Calculated properties

formula; symmetry; functional; remark; result; experiment
IrO2; P42/mnm; r²SCAN+rVV10; -; "degree of spin polarisation of a current flowing in the best direction 0.0 %; maximal altermagnetic spin-splitting energy 0.00 eV; average altermagnetic spin splitting 0.000 eV"; -
CaMnN2; I-42d; GGA-PBEsol; -; magnetization M 0.00 μB/atom; -
LiSiBO4; I-4; r²SCAN; -; "density 2.77 g cm⁻³; E_compound − E_competing phases -12 meV atom⁻¹"; -
RbVF3; P63/mmc; GGA-PBE; -; atomic volume 17.1 A^3/atom; RbVF3 (Pm-3m): volume 14.63 Å³/atom (diffraction)
Ca3V2N5; I4/mmm; r²SCAN; -; "highest magnetic moment on any atom 0.26 μ_B; spontaneous magnetization 0.00 T; unsigned degree of spin polarisation at EF 0.0 %; lowest energy among non-FM spin configurations, referenced to FM -18 meV per magnetic atom"; -
Cu2ZnB2S5; C2; HSE; -; formation energy -0.52 eV per atom; -
Ca3As2; R-3c; r²SCAN+rVV10; -; atomic volume 30.7 A^3/atom; -
CrTcO4; P21/c; r²SCAN+U; -; formation energy -1.98 eV per atom; -
Rb2HgF4; I4/mmm; r²SCAN; -; atomic volume 20.6 A^3/atom; -
LiSrZr2F11; Cm; r²SCAN; -; formation energy -3.96 eV per atom; -
Fe2VO5; Cc; r²SCAN+U; -; formation energy -1.97 eV per atom; -
TlZr2N2; I4/mmm; r²SCAN+rVV10; -; formation energy -1.23 eV per atom; -
Tl2HgTe4; I-4; r²SCAN+rVV10; -; "shear elastic modulus 13 GPa; elastic modulus 33 GPa"; -
Cs3Sb; P63/mmc; GGA-PBE; -; theoretical energy band gap 0.00 eV; Cs3Sb (alloy, Fd-3m): band gap 1.6 eV (300 K)
YMn3NiB; P6/mmm; r²SCAN; -; "density 6.20 g cm⁻³; E_coh 4.34 eV per atom; DOS at EF 0.576 per eV per atom"; -
CrSbF8; Cmcm; r²SCAN+U; the magnetic order is undecided; "highest magnetic moment on any atom 2.43 μ_B; spontaneous magnetization 0.24 T; lowest energy among non-FM spin configurations, referenced to FM 0.0 meV per magnetic atom"; -